Calculated properties

r²SCAN predicts that TlSe-type In0.5Ga0.5Se (I4/mcm) (at 0.5 GPa) has an atomic volume of 25.7 Å^3/atom. r2SCAN+D3(BJ)-ATM gives α-CF4 (C2/c) an atomic volume of 12.7 Å^3/atom. When it is measured, the volume is 13.32 Å³/atom (diffraction). PBEsol predicts that ordered Hf0.25Zr0.75P (P-6m2) has a heat of formation of -1.46 eV/atom. HSE06 gives Y2NOCl (P3m1) (remark: doubtful: it includes the strain energy of another functional's geometry) a heat of formation of -2.69 eV/atom. HSE03 gives Ni2Cu4Al (R3m) (-1.6% biaxial strain in the (0001) plane) a density of states within about 0.2 eV of the Fermi energy of 0.301 states/eV per atom and a largest on-site spin moment of 1.069 μ_B. r²SCAN gives lacunar spinel Nb4GaS8 a lattice parameter a of 10.03 Å, a crystal density of 4.599 g cm⁻³, a mean nearest-neighbour (NN) spacing of 2.365 Å, a minimum distance from Ga to its nearest neighbors of 2.301 Å and a longest Ga bond length in the first coordination shell of 2.301 Å. When it is measured, a = 9.985 Å (293 K, diffraction). rev-vdW-DF2 predicts that V2MoTe6 (P-6m2) has a largest on-site spin moment of 0.878 μ_B. r2SCAN+SOC gives CdS (R3m) (at 6 GPa) a m_e* of 0.17 m₀. As measured, CdS (phase not stated) at ambient pressure has an electron mass of 0.21 m_e (averaged effective mass). r²SCAN gives Sn4ZnSeTe4 (R3m) (remark: doubtful: this method may have relaxed the cell to another structure than the given one) a calculated smallest direct gap of 0.601 eV. PBEsol predicts that WPd8 (I4/mmm) has a density of states within about 0.2 eV of the Fermi energy of 0.772 states/eV per atom, a VRH shear modulus G of 81.92 GPa, a modulus of elasticity (Hill average) of 219.0 GPa, a C11 of 350.3 GPa, a C12 of 128.7 GPa and a C13 of 189.2 GPa. SOGGA gives Co2PtMn (Pmmm) (remark: not the ground state; doubtful) a MCA energy (positive for easy-axis anisotropy) of -0.378 meV atom⁻¹ and a MAE density (easy axis if positive) of -5.293 MJ/m³. r²SCAN gives BaCu2O2 (I4_1/amd) (+1% biaxial strain in the (001) plane) a calculated smallest direct gap of 1.559 eV.